DFT results

compound; symmetry; case; lab value; method; remark; conduction band minimum below the vacuum level [eV]
trigonal In6SbAs2P3(10-10) surface; P31m; 6.5-Å-thick slab; -; PBE; -; 4.23
orthorhombic GaSBr; Pmmn; nanosheet, thickness of 2 layers; -; r2SCAN; -; 4.97
trigonal TiGeCSi(11-20) surface; P3m1; 7.3-Å-thick slab; -; PBEsol; -; 4.12
rhombohedral Cs2HF(11-20) surface; R-3m; 6.5-Å-thick slab; -; HSE06@PBE; -; 0.72
rhombohedral Al2AsSb(11-20) surface; R3m; 12.7-Å-thick slab; -; PBE; -; 4.20
hexagonal CuH(10-10) surface; P63mc; 7.3-Å-thick slab; -; PBE+D3; -; 3.94
orthorhombic GaAlAs2(100) surface; Pmn21; 8.1-Å-thick slab; -; r2SCAN; -; 3.78
monoclinic Y2HfSiO7(010) surface; Cm; 13.8-Å-thick slab; -; PBEsol; -; 1.72
Mg2CdZnO4; P4mm; (110) surface, 4.4 Å film; -; PBEsol; -; 3.56
MgZnO2; P3m1; (11-20) surface, 8.2 Å film; -; PBEsol; -; 3.40
MgPbSSe; R3m; (11-20) surface, 8.1 Å film; -; HSE06@PBE; -; 3.09
1T-HfSe2; -; nanosheet, layer number N = 1; -; LDA; -; 5.27
B1 CsBr(001) surface; -; 7.2-Å-thick slab; -; revPBE+D3(BJ); -; 1.11
Bi2ScSbSe2Te4; Pm; sheet, 2 layers; -; MS2; -; 4.51
orthorhombic Ag2SO4; Fddd; (001) surface, 9.2 Å film; -; LAK; -; 4.84
wurtzite GaSb(10-10) surface; -; 3.7-Å-thick slab; GaSb (zinc blende, F-43m): electron affinity 4.06 eV; PBEsol; -; 3.77
rhombohedral Hg2STe(11-20) surface; R3m; 4.4-Å-thick slab; -; PBE; -; 3.92
tetragonal Pb2SSe(100) surface; P4/nmm; 6.4-Å-thick slab; -; r2SCAN; -; 3.83
wurtzite AlN(10-10) surface; -; 8.1-Å-thick slab; AlN (P63mc): electron affinity 1.9 eV; PBEsol; -; 3.12
chalcopyrite AgAlTe2(110) surface; -; 6.6-Å-thick slab; -; LDA; -; 4.99
orthorhombic PdSeS(100) surface; Pca21; 5.8-Å-thick slab; -; WC; -; 4.72
stishovite (SiO2); P42/mnm; (001) facet, 4.0-Å-thick slab; SiO2 (amorphous): electron affinity 0.9 eV (300 K, approximate); LDA; -; 5.11
orthorhombic AgCuS(100) surface; Cmcm; 3.9-Å-thick slab; -; PBEsol; -; 3.05
trigonal BAlN2(11-20) surface; P3m1; 8.6-Å-thick slab; -; PBEsol; -; 2.47
orthorhombic In2Al3As5(100) surface; Imm2; 8.3-Å-thick slab; -; LDA; -; 4.16
chalcopyrite CuInTe2(110) surface; -; 8.7-Å-thick slab; -; HSE06; -; 3.67
trigonal CdZnSeTe(11-20) surface; P3m1; 4.3-Å-thick slab; -; PBEsol; -; 3.34
brucite (H2MgO2); -; nanosheet, layer number N = 1; -; TPSS; -; 0.98
rhombohedral In2TeSe; R3m; nanosheet, thickness of 3 layers; -; revPBE+D3; doubtful; 3.96
B2NP; P3m1; (11-20) surface, 10.1 Å film; -; PBE; -; 4.10
monoclinic HfO2(001) surface; P21/c; 13.2-Å-thick slab; HfO2 (phase not stated): electron affinity 2.7 eV; HSE06@PBE; -; 2.77
α-GeSe; Pnma; sheet, 2 layers; GeSe (Pnma): electron affinity 4.27 eV (ionisation energy less the band gap); r2SCAN+rVV10; -; 3.55